DFT results

With r2SCAN, we obtain for Pd₅S₂ (C2/c) an E_form of -0.24 eV atom⁻¹.
Calculations on Lu₁₅O₁₆Se₈Y (Cm) with r2SCANh yield an average volume per atom of 16.3 Å^3/atom.
Calculations on neutral V_Cu in Cu₂GaTe₃ (Cc) (Cu-rich conditions) with r2SCAN yield an E_form of 0.86 eV.
Calculations on As₂S₂Se (P2₁/c) with r2SCAN+rVV10 yield a G of 15 GPa and a modulus of elasticity in tension of 36 GPa.
With r2SCAN, we obtain for Ga₅Ni (I4/mcm) an E_form of -0.15 eV atom⁻¹.
With r2SCAN, we obtain for MgCN2 (I-42d) a G of 17 GPa and a modulus of elasticity in tension of 48 GPa.
Calculations on the (100) surface of Zr4Cd2O (C2/m) with r2SCAN yield a work function of 4.03 eV.
Calculations on the (130) surface of strontium aluminate (SrAl₂O₄) (Cmcm) with r2SCAN yield an E_surf of 0.51 J/m2.
With r2SCAN, we obtain for antiperovskite Dy₃InN an average volume per atom of 22.0 Å^3/atom. When it is measured, the volume is 21.92 Å³/atom (diffraction).
With r2SCAN, we obtain for BeCuGaSe₃ (C222₁) an average volume per atom of 20.2 Å^3/atom.
Calculations on ordered Mg₀.₂₅Zn₀.₇₅Se (P4̄3m) with r2SCAN, without spin-orbit coupling, over all directions yield an average electron effective mass of 0.16 m_0.
Calculations on Sc2GaTe (C2/m) with r2SCAN yield a total magnetic moment per atom of 0.00 μ_B/atom.
With the study of adsorption in HSE06+D4 (starting from r2SCAN+rVV10's structures), we obtain for the AlAs₃In₂ (116) surface (I4̄m2) an O adsorption energy (HSE06+D4) of 0.27 eV, a S adsorption energy (HSE06+D4) of -0.29 eV and an E_ads(O) − E_ads(S) (HSE06+D4) of 0.557 eV.
Calculations on PdPt₁₅Se₁₆ (Fmmm) with r2SCAN yield an average volume per atom of 21.7 Å^3/atom.
Calculations on Cᵢ in ordered Sc₀.₂₅Al₀.₇₅N (Cm) with r2SCAN, against HSE06's band edges yield a donor depth below Ec of 2.01 eV, an acceptor charge transition level referenced to the VBM of 3.02 eV and a distance of the deepest charge transition level from the closer band edge of 2.01 eV.
With r2SCAN, we obtain for ordered Hf₀.₅Zr₁.₅C (P3̄m1) a G of 53 GPa and a modulus of elasticity in tension of 139 GPa.
With PBEsol, we obtain for Cu15CdGa4 (P4/mmm) a density of 9.10 g/cm^3, a formation energy with respect to competing phases of 24 meV per atom and a density of states at the Fermi level of 0.30 per eV per atom.
With r2SCAN, we obtain for the (11-20) surface of Ca2Zn15Al2 (R-3m) an adsorption energy of intact N₂ (r²SCAN) of -0.27 eV.
With r2SCAN, we obtain for ilmenite sodium bismuthate a density of 6.49 g/cm^3 and an atomization energy per atom of 3.65 eV atom⁻¹. Experiment gives it a density of 6.5 g/cm³ (given as relative density).
Calculations on ordered AuTe₀.₅S₀.₅ (Cm) with r2SCAN yield a density of 8.87 g/cm^3, a formation energy with respect to competing phases of 19 meV per atom and an atomization energy per atom of 3.12 eV atom⁻¹.
With r2SCAN, we obtain for AlGe (P1̄) an average volume per atom of 21.1 Å^3/atom.
Calculations on the MgNi₂Si₂ (113) surface (Cmcm) (spin-unpolarized) with r2SCAN yield a work function of 4.32 eV.
Calculations on the MgNSc₃ (110) surface (Pm3̄m) with r2SCAN yield an E_surf of 1.83 J/m2.
Calculations on Y16Rh15As (Fm-3m) with r2SCAN yield a calculated band gap Eg of 0.00 eV.
With r2SCAN+rVV10, we obtain for CaIr₄Y (F4̄3m) a bulk modulus K of 205 GPa.
With vdW-DF-cx, we obtain for As₂GeSe₄ (R3̄m) an E_form of -0.16 eV atom⁻¹.
Calculations on AgSn2As3 (Cc) with r2SCAN+rVV10 yield an elongation of the equilibrium crystal habit of 1.1 and a particle sphericity from the Wulff construction of 0.96.
Calculations on orthorhombic lanthanum vanadite with r2SCAN yield an elongation of the equilibrium crystal habit of 1.03, a flatness of the crystal's equilibrium form of 1.028, an area-weighted mean surface energy from the Wulff construction of 1.33 J/m2, a ΔEf (5 nm particle) of -3.159 eV atom⁻¹ and a particle sphericity from the Wulff construction of 0.92.
With r2SCAN, we obtain for LiLaTl (P-6m2) an E_form of -0.40 eV atom⁻¹.
With r2SCAN, we obtain for ordered Cd₀.₇₅Zn₀.₂₅S (P4̄3m) a G of 20 GPa and a modulus of elasticity in tension of 55 GPa.
With r2SCAN+rVV10, we obtain for AgAu3In4Te8 (P1) (remark: 49% if the elements aren't told apart) a Wulff area fraction of the main facet family of 16 %.
With r2SCAN, we obtain for Cᵢ in orthorhombic Ge₃Ru₂ an E_bind (single C interstitial) of -3.99 eV, a relaxation volume Ω_rel of an interstitial carbon atom of 10.0 Å³ and a net cell magnetic moment change ΔM for one added C atom of 0.00 μ_B.